Experimentally, unstrained Fe0.25Co0.25Ni0.25Pt0.25 (alloy, Fm-3m) has a saturation moment per atom of 1.464 μB (magnetization isotherm at 50 K).
Task: estimate the r2SCAN result for FeCoPtNi (Pmmm) (+1.5% biaxial strain in the (001) plane).
Answer: magnetic moment per atom 1.51 Bohr magnetons per atom

Q: What does HSE03 give for vanadium(II) fluoride (P4₂/mnm, No. 136) (-0.5% biaxial strain in the (001) plane)?
A: The magnetic moment per atom is 1.00 Bohr magnetons per atom.

Task: estimate the HSE06 result for the scandium vanadium bromide ScVBr₆ (P-31m, No. 162) (on the lattice of ScVCl6).
Answer: magnetic moment per atom 0.25 Bohr magnetons per atom

Q: What does PBEsol give for the Mn-Fe compound Mn₂Fe₃ (Fmmm, No. 69) (+1.2% uniaxial strain along [010])?
A: The magnetic moment per atom is 1.60 Bohr magnetons per atom.

When CoFe (ordered CsCl type, Pm-3m) is measured, the saturation moment per atom is 2.5 μB (298 K, atomically ordered, approximate value).
Task: estimate the AM05 result for the Co-Fe compound CoFe (Cmmm, No. 65).
Answer: magnetic moment per atom 2.18 Bohr magnetons per atom

Q: What does WC give for a 2D form of VSSe?
A: The magnetic moment per atom is 0.30 Bohr magnetons per atom.

When Fe0.5Ni0.5 (alloy, Fm-3m) is measured, the saturation moment per atom is 1.69 μB (experimental value quoted from Swartzendruber et al.).
Task: estimate the MS2 result for NiFe (R-3m).
Answer: magnetic moment per atom 1.67 Bohr magnetons per atom

Task: estimate the rSCAN result for the hafnium vanadium oxide HfV₂O₆ (C222, No. 21) (spins ferromagnetic).
Answer: magnetic moment per atom 0.22 Bohr magnetons per atom

Q: What does PBE give for the Ir-Co compound IrCo₂ (P3m1, No. 156) (-3% biaxial strain in the (0001) plane)?
A: The magnetic moment per atom is 0.00 Bohr magnetons per atom.

Q: What does HSE06 give for the cesium silver titanium fluoride Cs₂AgTiF₆ (Fm-3m, No. 225)?
A: The magnetic moment per atom is 0.10 Bohr magnetons per atom.

Q: What does PBEsol give for the barium iron lead oxide BaFe₂PbO₆ (P4/mmm, No. 123)?
A: The magnetic moment per atom is 0.71 Bohr magnetons per atom.

Task: estimate the PBE+U result for Gd2AuGa6Si4 (R-3m).
Answer: magnetic moment per atom 1.11 Bohr magnetons per atom

Measurements on unstrained Fe3Co (phase not stated) find a saturation moment per atom of 2.5 μB (approximate peak value of Fe-Co alloys near this composition).
Task: estimate the PBE result for the Fe-Co compound Fe₃Co (R-3m, No. 166) (+0.5% uniaxial strain along [11-20]) (remark: doubtful).
Answer: magnetic moment per atom 1.39 Bohr magnetons per atom

Task: estimate the PBE+U result for the lithium platinum cobalt fluoride LiPtCoF₆ (Cc, No. 9).
Answer: magnetic moment per atom 0.00 Bohr magnetons per atom

Task: estimate the PBEsol result for the Fe-Co compound FeCo₂ (C2/m, No. 12) (+0.75% uniaxial strain along [001]).
Answer: magnetic moment per atom 1.89 Bohr magnetons per atom

Q: What does PBE give for the Fe-Pt-Ni compound FePtNi (P3m1, No. 156)?
A: The magnetic moment per atom is 1.25 Bohr magnetons per atom.

In experiments on Fe0.25Co0.25Ni0.25Pd0.25 (alloy, Fm-3m), the saturation moment per atom is 1.478 μB (magnetization isotherm at 50 K).
Task: estimate the WC result for FeCoPdNi (Pmmm).
Answer: magnetic moment per atom 1.38 Bohr magnetons per atom

Task: estimate the LDA result for the Co-Pt-Sn compound Co₃Pt₄Sn₄ (P3m1, No. 156).
Answer: magnetic moment per atom 0.03 Bohr magnetons per atom

Q: What does r2SCAN give for the iron aluminum hydride Fe₃AlH (Pm-3m, No. 221) (-2.4% uniaxial strain along [110])?
A: The magnetic moment per atom is 1.37 Bohr magnetons per atom.

Experiment gives unstrained Sc2MnSe4 (Fd-3m) a saturation moment per atom of 0.6786 μB (single crystal, in a saturating field, 0.5 K, pulsed-field magnetization to 23 T).
Q: What does PBEsol give for Sc2MnSe4 (Fd-3m) (-1.5% uniaxial strain along [001])?
A: The magnetic moment per atom is 0.71 Bohr magnetons per atom.

Q: What does RPBE give for the Mn-Fe-Pt compound MnFePt₂ (I-4m2, No. 119) (-1.5% uniaxial strain along [001], other dimensions held)?
A: The magnetic moment per atom is 0.13 Bohr magnetons per atom.

Task: estimate the PBE result for the vanadium zirconium sulfide VZrS₄ (P2/m, No. 10).
Answer: magnetic moment per atom 0.17 Bohr magnetons per atom

Q: What does PBEsol give for the Co-Ni-Cu compound CoNiCu (I4mm, No. 107)?
A: The magnetic moment per atom is 0.72 Bohr magnetons per atom.

Q: What does HSE06 give for a 2D form of chromium diselenide?
A: The magnetic moment per atom is 0.81 Bohr magnetons per atom.

Q: What does PBEsol give for the chromium niobium sulfide CrNbS₄ (Cmmm, No. 65) (+2% uniaxial strain along [001], other dimensions held)?
A: The magnetic moment per atom is 0.43 Bohr magnetons per atom.

Q: What does LDA (VWN) give for the Mo-Ni-Sn compound MoNi₂Sn (Fm-3m, No. 225) (+1.5% biaxial strain in the (001) plane)?
A: The magnetic moment per atom is 0.15 Bohr magnetons per atom.

Task: estimate the PBE+U result for the europium palladium germanide EuPd₂Ge (Pnma, No. 62).
Answer: magnetic moment per atom 0.00 Bohr magnetons per atom

Task: estimate the PBE+U result for the Gd-Au-Sn compound GdAu₂Sn₄ (Pnma, No. 62).
Answer: magnetic moment per atom 1.05 Bohr magnetons per atom

When Fe (Im-3m) is measured, the saturation moment per atom is 2.2 μB (bulk).
Task: estimate the LDA result for bcc iron.
Answer: magnetic moment per atom 2.03 Bohr magnetons per atom

Q: What does PBE give for TaNbCo4 (P-6m2)?
A: The magnetic moment per atom is 0.31 Bohr magnetons per atom.

Q: What does PBE give for ordered MnHf₀.₅Ti₀.₅O₃ (R3, No. 146) (+1% biaxial strain in the (0001) plane)?
A: The magnetic moment per atom is 0.00 Bohr magnetons per atom.

Q: What does PBEsol give for the vanadium molybdenum nitride VMoN₂ (P4/mmm, No. 123) (on the lattice of HfMoN2)?
A: The magnetic moment per atom is 0.19 Bohr magnetons per atom.